DFT-HSE06 gives rubidium indium oxide (RbInO) (#12) a calculated bandgap of 1.17 eV.

r2SCAN+rVV10 gives La3O4Br (#63) a calculated bandgap of 4.31 eV.

TASK gives NaF2(BF4) (#2) a calculated bandgap of 4.42 eV.

DFT-HSE06 gives CsBe3SeI5 (#5) a calculated bandgap of 4.41 eV.

r2SCAN+U predicts that barium vanadium oxide (BaVO3) (#11) has a calculated bandgap of 1.87 eV.

DFT-r2SCAN predicts that metamunirite (NaVO3) has a calculated bandgap of 3.38 eV. In experiments on NaVO3 (C2/c), the band gap is 3.1 eV (powder, 295 K, diffuse reflectance).

DFT-PBE predicts that titanium vanadium silicide (TiV2Si) (#131) has a calculated bandgap of 0.00 eV.

DFT-HSE06 predicts that silver gold iodide (AgAuI2) (#154) has a calculated bandgap of 2.95 eV.

DFT-r2SCAN gives LaThAl2 (Amm2) a calculated bandgap of 0.00 eV.

DFT-HSE06 gives TaAsO4 (#9) a calculated bandgap of 4.15 eV.

r2SCAN+U predicts that lithium nickel titanium oxide (LiNi3Ti2O9) (#1) has a calculated bandgap of 0.76 eV.

DFT-r2SCAN predicts that zirconium nickel phosphide (ZrNi4P2) (#136) has a calculated bandgap of 0.00 eV.